First-principles data

Ru3Ni2 (Cmmm)
functional: r2SCAN
mean atomic volume: 12.4 Å³/atom

Pb₃CdSe₂Te₂ (R3m)
functional: GFN1-xTB (tight binding)
mean atomic volume: 27.6 Å³/atom

Ti2Ta2N3 (I4/mmm)
functional: HSE06
mean atomic volume: 11.1 Å³/atom

B11 AgTi (P4/nmm)
functional: LDA
mean atomic volume: 16.0 Å³/atom
observed: AgTi (P4/mmm): volume 17.17 Å³/atom (diffraction)

TaZnAl (P4/nmm)
functional: r2SCAN
mean atomic volume: 16.4 Å³/atom

Sn2PbSi (P3m1), at 4.5 GPa
functional: HSE06
mean atomic volume: 29.8 Å³/atom

Cu₄Zn₃Al (I4/mmm)
functional: HSE06
mean atomic volume: 13.0 Å³/atom

Cs₂NiF₅ (P4/mmm), -2.4% uniaxial deformation along [001]
functional: PET-OMat-S (machine-learned potential)
mean atomic volume: 21.6 Å³/atom

V4ZnCuC2 (P-6m2)
functional: WC
mean atomic volume: 11.5 Å³/atom

MgCd3Hg2S6 (P3m1)
functional: r2SCAN
mean atomic volume: 25.2 Å³/atom

NbGeP (P4/nmm)
functional: r2SCAN
mean atomic volume: 16.0 Å³/atom

Mg₄SnTe₅ (Immm)
functional: r2SCAN
mean atomic volume: 27.7 Å³/atom

Y4Ir2AgAuC2 (I4/mmm)
functional: rMS-RPBEl
mean atomic volume: 19.4 Å³/atom

Zr3InB4 (Pmmm)
functional: r2SCAN
mean atomic volume: 13.2 Å³/atom

WNbCSn (P6̄m2)
functional: r2SCAN
mean atomic volume: 15.3 Å³/atom

LaNiZnGe (R3m)
functional: HSE06
mean atomic volume: 19.8 Å³/atom

Si₂C₃ (C2/m)
functional: PBEsol
mean atomic volume: 9.8 Å³/atom

yavapaiite-type BaGeP₂O₈
functional: PBEsol
mean atomic volume: 13.0 Å³/atom
observed: volume 12.95 Å³/atom (293 K, diffraction)

Nb₂PdSi₂ (Immm), +1.5% uniaxial deformation along [100]
functional: PET-OMat-S (machine-learned potential)
mean atomic volume: 15.6 Å³/atom

KFeO6Cl (P312)
functional: PBE0
mean atomic volume: 12.6 Å³/atom

RbNaMgO₂ (C2/c), (001)-plane biaxial strain: +3%
functional: TM
mean atomic volume: 16.5 Å³/atom

TaWGeSi₃ (P4mm)
functional: r2SCAN+SOC
mean atomic volume: 14.3 Å³/atom

Mn₂AgAl₃ (P4/mmm)
functional: PET-OMat-S (machine-learned potential)
mean atomic volume: 14.3 Å³/atom

KNaLiAsS4 (I-4)
functional: PET-MAD-S 1.6 (machine-learned potential)
mean atomic volume: 23.9 Å³/atom